Computed values

Compound  Space group  System  Method  Remark  Highest phonon wavenumber at q = 0 (without LO–TO splitting) [cm^-1]  measured
2H delafossite CuAlO2  -  ε_biax = -3.6% in the (0001) plane, all other strains zero  GGA-PBE  without LO-TO splitting  871  unstrained CuAlO2 (delafossite, R-3m): highest zone-centre phonon = 767 cm⁻¹ (powder, Raman spectroscopy)
Al2O3  R3m  -  GGA-PBEsol  without LO-TO splitting  857  Al2O3 (corundum, R-3c): highest zone-centre phonon = 751 cm⁻¹ (ceramic, Raman backscattering)